crystal	symmetry	system	theory	formation energy [eV per atom]	lab value
cubic VFeSb	-	spin polarisation off	r²SCAN	-0.11	-
tetragonal ZrGeSb	#129	-	r²SCAN+rVV10	-0.68	-
orthorhombic Th₂Co₂Tl	#65	-	r²SCAN	-0.20	-
rhombohedral ZrFe₆Ge₄	#166	-	r²SCAN	-0.22	-
LaTiN2	Pmmn	-	r²SCAN	-1.72	-
B2 RuGa	Pm-3m	-	r²SCAN	-0.33	formation enthalpy = -70.8 kJ/mol (give or take 0.024, by direct synthesis calorimetry)
BaMg5Sb4	P-3m1	-	r²SCAN	-0.72	-
tetragonal SrAl₃Si	#107	-	r²SCAN	-0.26	-
monoclinic CaI₂·2H₂O	#12	-	r²SCAN+rVV10	-1.35	-
tetragonal PrFe₄B₄	#86	-	r²SCAN	-0.28	-
monoclinic Sc₅O₂	#12	-	r²SCAN	-1.78	-
auricupride (Cu₃Au)	-	-	r²SCAN	-0.04	formation enthalpy = -26.8 kJ/mol (L12)
Li2ScZn4	I4/mmm	-	r²SCAN	-0.26	-
PrRh2Si2	I4/mmm	-	r²SCAN	-1.14	-
cubic MnNi₇	#225	-	r²SCAN	-0.08	-
tetragonal Ti₅Te₄	#87	-	r²SCAN	-0.79	-
YTa2N4	Cmcm	-	r²SCAN	-1.57	-
BiScO3	C2/c	-	r²SCAN	-2.54	-
tetragonal ZrFe₄Si₂	#136	spin polarisation off	r²SCAN	-0.17	-
tetragonal Zr₂Ag₃	#129	-	r²SCAN	-0.08	-
trigonal Ca₂Ga₂Se₂S₃	#164	-	r²SCAN	-1.37	-
InS	Pnnm	-	r²SCAN	-0.70	formation enthalpy = -138.1 kJ/mol (298.15 K)
triclinic LiGeS₂	#2	-	r²SCAN	-0.82	-
tetragonal CrAu₄	#87	-	r²SCAN	-0.08	-
epsilon-zinc hydroxide	-	-	r²SCAN+rVV10	-1.30	formation enthalpy = -644 kJ/mol (orthorhombic)
tetragonal SrCd₄Sn₂	#136	-	r²SCAN	-0.23	-
monoclinic Sc₅ZrN₄	#12	-	r²SCAN	-1.71	-
quartz-type aluminum arsenate	-	-	r²SCAN	-2.17	formation enthalpy = -1431.1 kJ/mol (298.15 K)
hexagonal Zr₅Sn₃C	#193	-	r²SCAN	-0.77	-
ferroelectric lithium niobate	-	-	r²SCAN	-2.80	formation enthalpy = -1338 kJ/mol, or -2.774 eV/atom
orthorhombic Zr₃IrN	#63	-	r²SCAN	-1.27	-
rhombohedral Ca₂Pd₃O₈	#166	-	r²SCAN	-1.43	-